compound  space group  case  method  atomic volume [A^3/atom]  measured
TiFe2Co2Au  Imm2  -1% biaxial strain in the (001) plane  EAM (force field)  13.1  -
Hf<sub>2</sub>ZrN (hafnium zirconium nitride)  Immm  -  DFT (r2SCAN)  17.7  -
Ti6PdPt  Pm-3  -  DFT (r2SCAN)  15.9  -
Sc4InN5  I4/m  -  r²SCAN+rVV10  11.6  -
Cu2TlAlS4  I-42m  -  PBE0  20.3  -
Mo-Al compound MoAl<sub>3</sub>  Fmmm  -  PET-OMat-S (machine-learned potential)  15.2  MoAl3 (Cm): volume 15.11 Å³/atom (diffraction)
CdPtSn2O6  Cmmm  at 1.5 GPa  PET-OMat-S (machine-learned potential)  13.0  -
HfZn2  P-3m1  -  DFT-PBEsol  16.1  HfZn2 (Fd-3m): volume 16.34 Å³/atom (diffraction)
BiSb<sub>3</sub>P<sub>4</sub>Te<sub>4</sub>  P1  -  r²SCAN+D3(BJ)  31.7  -
In<sub>2</sub>AsN  P4/mmm  at 6 GPa  DFT-PBEsol  17.0  -
Cd<sub>4</sub>Se<sub>2</sub>STe  Cmmm  -  hybrid DFT (HSE06)  23.6  -
KNa<sub>2</sub>Sb (potassium sodium antimonide)  R3m  -  PET-MAD-S 1.6 (machine-learned potential)  37.7  -
3R-YCuO<sub>2</sub>  -  -  DFT (r2SCAN)  15.3  -
Sc4ZrTiIn6  I4/mmm  -  hybrid DFT (HSE06)  21.8  -
Al₂GaInP₂Sb₂  P2  -  DFT-PBEsol  25.6  -
HfZrSb (hafnium zirconium antimonide)  C2/c  -  optPBE-vdW  22.7  -
Y6SnSiC2  Fm-3m  -  LAK  23.3  -
Ag-Al compound AgAl<sub>5</sub>  P2/m  -  DFT-PBEsol  16.3  -
Ag-Al compound Ag<sub>7</sub>Al  Fm-3m  -  DFT (r2SCAN)  17.0  -
Mg-Ni-Pt-Zn compound MgNiPtZn  F-43m  -  DFT-PBEsol  13.5  -
Ca<sub>2</sub>LaTaO<sub>6</sub> (calcium lanthanum tantalum oxide)  R-3  +0.8% biaxial strain in the (0001) plane  DFT-PBEsol  14.4  -
La<sub>2</sub>Ni<sub>2</sub>GeP  P-6m2  -  MACE-MPA-0 (machine-learned potential)  20.5  -
Pd-Cd compound Pd<sub>7</sub>Cd  Fm-3m  -  DFT-PBEsol  15.0  -
B2Al4P3As3  P3m1  -  mBEEF  18.6  -